According to PET-MAD-S 1.6 (machine-learned potential), VSiC2 (P63mc) has a V/N of 11 Å^3/atom.
At the HSE06@PBE level, Sn2Ge2SSeTe2 (Pm) (superlattice with a 2 + 2 repeat) shows a calculated bandgap of 0.7 eV.
At the MACE-MPA-0+D3(BJ) (machine-learned potential) level, Hf2SO (P-6m2) shows a V/N of 14 Å^3/atom.
At the PBE level, wurtzite aluminum arsenide (P63mc) shows a reciprocal of the direction-averaged inverse hole effective mass of 0.276 mₑ.
According to vdW-DF2, a 2D slab of cobalt bromide has an E_vac − E_CBM of 5.8 eV.
At the r2SCAN+D3(BJ) level, a 2D slab of InGaSeTe (remark: doubtful) shows an ionization energy of 5.2 eV.
According to PBE+D3(BJ), a 2D slab of tungsten diselenide (bilayer, one layer rotated by 180°, Se directly above Se) has an a of 3.280 Å, an average nearest-neighbor distance of 2.536 Å, a vertical distance between the top and bottom atoms of 10.36 Å and a vertical separation of the two layer centers of 6.988 Å.
At the PBEsol level, Mg3SbAs (P2/m) (superlattice with a 1 + 1 repeat) shows an average distance from Sb to its 7 nearest neighbors of 2.900 Å and an average distance from As to its 7 nearest neighbors of 2.817 Å.
At the r²SCAN level, Co6AgIr (P-6m2) (superlattice with a 1 + 1 repeat) (remark: doubtful: it includes the strain energy of another functional's geometry) shows a formation energy from the elements of 0.1 eV per atom.
According to optB86b-vdW, a sheet of HfSe2 (two layers, turned 180°, Se over Se) has an E_vac − E_CBM of 5.7 eV.
At the PBE+D3(BJ) level, ZrSnS4 (P3m1) shows a V/N of 22 Å^3/atom.
At the GLLB-SC level, Zn4TeSeS2 (Pm) (superlattice with a 2 + 2 repeat) shows a reciprocal of the direction-averaged inverse hole effective mass of 0.382 mₑ.
At the PBE level, RbLaHfZrO6 (Cm) (superlattice with a 1 + 1 repeat) shows a reciprocal of the direction-averaged inverse hole effective mass of 1.443 mₑ.
According to PBE+D3(BJ), a 2D slab of SnSeTe (bilayer, 180° twist, Te on top of Sn) (remark: doubtful) has an electron work function of 5.3 eV.
At the PBE+D3(BJ) level, a 2D slab of CuAl2S4 (bilayer, 0° twist, S atop S) shows an a of 3.544 Å, an average nearest-neighbor distance of 2.259 Å, a vertical distance between the top and bottom atoms of 21.62 Å and a vertical separation of the two layer centers of 12.48 Å.
At the optB88-vdW level, NbMoSe2S2 (Cm) (superlattice with a 1 + 1 repeat) (remark: doubtful) shows a density of states within about 0.4 eV of the Fermi energy of 0.480 states/eV per atom.
At the PBEsol+D3(BJ) level, a sheet of GaSe (two layers, turned 180°, Se over Ga) shows an ionization energy of 5.4 eV.
At the GW (G₀W₀@PBE) level, ordered Sn0.5Ge0.5Se2 (I-4) shows a calculated bandgap of 2.3 eV.
At the mBJ level, ZnHgSTe (P3m1) shows a calculated bandgap of 0.7 eV.
According to GW (G₀W₀@PBEsol), cubic perovskite KTO has a calculated bandgap of 3.3 eV. Experimentally, it has a band gap of 3.5 eV (perovskite, approximate).
According to rSCAN, AgPt (P3m1) (superlattice with a 2 + 2 repeat) has a calculated bandgap of 0.0 eV.
According to r²SCAN, Zn6SSe5 (Cm) has an average electron effective mass of 0.14 mₑ.
At the PBEsol level, 4H-ZnSe (P63mc) shows a calculated bandgap of 1.0 eV. Experiment gives ZnSe (F-43m) a band gap of 2.6 eV (0 K).
At the PBEsol level, Mg3Sb2 (P-3m1) shows a V/N of 26 Å^3/atom. Measurements on it find a volume of 26.18 Å³/atom (diffraction).